Within DFT (PBEsol), LiHfRhSn (space group F-43m) is found to have a static dielectric constant κ of 27.2.
Rb2ThPbSeS3 (space group Pm) was studied in HSE06 hybrid DFT, where its computed bandgap equals 2.56 eV.
Mg2Pt6B (space group Fm-3m, No. 225) was studied in DFT-LDA (remark: without LO-TO splitting), where its ω_max(Γ) equals 655 cm^-1.
CsGaTe2 (space group C2, No. 5) was studied in PET-OMAD-S (machine-learned potential), where its ΔH_f equals -0.67 eV/atom.
Within r2SCAN meta-GGA, ZrIrRhIn (space group I-4m2) is found to have a V/N of 17.0 Å3/atom.
Ba3Sr3AsP2Br3 (space group Cm, No. 8) was studied in DFT (PBEsol), where its ΔH_f equals -1.65 eV/atom.
CoAu2CuSn2 (space group Immm, No. 71) (+1.5% uniaxial strain along [100], other dimensions held) was studied in PET-OMat-S (machine-learned potential) (remark: not the ground state), where its min. optical phonon freq. at Γ (imag. as negative) equals 51.26 cm^-1.
MnIr2 (space group Cmmm) (+3.6% uniaxial strain along [010]) was studied in BEEF-vdW, where its V/N equals 14.3 Å3/atom.
Within rMS-RPBEl, MgNbRuNi (space group F-43m, No. 216) is found to have a density of states within about 0.2 eV of the Fermi energy of 0.845 states/eV per atom and a Fermi-surface average of v_F of 3.248 10⁵ m/s.
Within r2SCAN meta-GGA, Cs3TlIn2O6 (space group C2/m, No. 12) is found to have an effective mass of electrons of 0.33 m0.
Within HSE06 hybrid DFT, Li2MgSnSe2Te2 (space group C2, No. 5) is found to have a computed bandgap of 2.12 eV.
hexagonal ZnSe (+3% uniaxial strain along [1-100]) was studied in Stillinger-Weber (force field), where its V/N equals 23.0 Å3/atom. In experiments on unstrained ZnSe (P63mc), the volume is 22.39 Å³/atom (diffraction).
Within HSE06 hybrid DFT, Ti2Ge (space group I4/mcm, No. 140) (remark: without LO-TO splitting) is found to have an ω_max(Γ) of 351 cm^-1.
marcasite FeTe2 (space group Pnnm) (at 3 GPa) was studied in PET-OMAD-S (machine-learned potential) (remark: without LO-TO splitting), where its ω_max(Γ) equals 279 cm^-1.
Within r2SCAN meta-GGA, Ba3In2As4 (space group C2/m) is found to have an average nearest-neighbor distance at the 4-coordinate In site of 2.740 Å.
MgPt6Zn (space group Fm-3m, No. 225) was studied in DFT (PBEsol) (remark: doubtful), where its density of states within about 0.2 eV of the Fermi energy equals 0.884 states/eV per atom.
SrYPtGa (space group Amm2) was studied in r2SCAN meta-GGA, where its density of states within about 0.2 eV of the Fermi energy equals 0.662 states/eV per atom, its Fermi-surface average of v_F equals 3.429 10⁵ m/s, its free-carrier plasma energy averaged over all directions equals 3.068 eV and its orientationally averaged ρλ figure of merit equals 21.86 10⁻¹⁶ Ω m².
Within HSE06 hybrid DFT, LuFe2Si2 (space group I4/mmm, No. 139) is found to have a V/N of 14.2 Å3/atom.
Within r2SCAN meta-GGA, Ru3ZnSi2 (space group P4/mmm, No. 123) is found to have a ΔH_f of -0.50 eV/atom.
Ir2SbAsSe2 (space group P21, No. 4) was studied in DFT-LDA, where its directional harmonic mean hole mass ⟨1/m_h*⟩⁻¹ equals 0.418 m0.
Within r2SCAN meta-GGA, Ba2CdCaSe4 (space group P2/m, No. 10) is found to have a ΔH_f of -1.87 eV/atom.
Within DFT (PBEsol), WV (space group Fd-3m, No. 227) is found to have a V/N of 14.3 Å3/atom.
Within r2SCAN+D3(BJ)-ATM, Mg2SnGeN4 (space group Pmn21, No. 31) (-1.5% uniaxial strain along [100]) is found to have a ⟨ε_∞⟩ of 5.078 and a polarization-averaged long-wavelength refractive index of 2.253.
RhCu7 (space group P4/mmm, No. 123) was studied in HSE06 hybrid DFT, where its density of states within about 0.2 eV of the Fermi energy equals 0.299 states/eV per atom.
Hf3InN4 (space group Pm-3m, No. 221) was studied in HSE06 hybrid DFT, where its V/N equals 11.9 Å3/atom.
Ti3MoSi2 (space group Fmm2, No. 42) was studied in DFT-LDA, where its V/N equals 14.4 Å3/atom.
Within rev-vdW-DF2, W2NbCN2 (space group Imm2) is found to have a density of states within about 0.4 eV of the Fermi energy of 0.350 states/eV per atom.
Ca2PtO4 (space group Cmmm, No. 65) was studied in DFT (PBEsol), where its V/N equals 14.2 Å3/atom.
BaIn2 (space group Imma, No. 74) was studied in r2SCAN meta-GGA, where its density of states within about 0.2 eV of the Fermi energy equals 0.181 states/eV per atom.
Within r2SCAN meta-GGA, SiC (space group Imm2, No. 44) (at 10 GPa) is found to have a min. optical phonon freq. at Γ (imag. as negative) of 258.0 cm^-1, a direction-averaged lattice contribution to the thermal conductivity at 300 K of 276.2 W/(m K) and a κ_l,avg (300 K, no isotope scattering) of 304.3 W/(m K). Experiment gives SiC (6H, P63mc) at ambient pressure a thermal conductivity of 4.9 W/(cm K) (300 K).
VAg3 (space group Pm-3m, No. 221) was studied in r2SCAN meta-GGA, where its density of states within about 0.2 eV of the Fermi energy equals 0.518 states/eV per atom, its Fermi-surface average of v_F equals 3.808 10⁵ m/s, its DOS spin polarization near E_F equals 27.74 % and its highest spin magnetic moment among all atomic sites equals 3.014 μ_B.
Within r2SCAN meta-GGA, Zn3Si (space group Pmm2, No. 25) is found to have a density of states within about 0.2 eV of the Fermi energy of 0.279 states/eV per atom and a Fermi-surface average of v_F of 12.31 10⁵ m/s.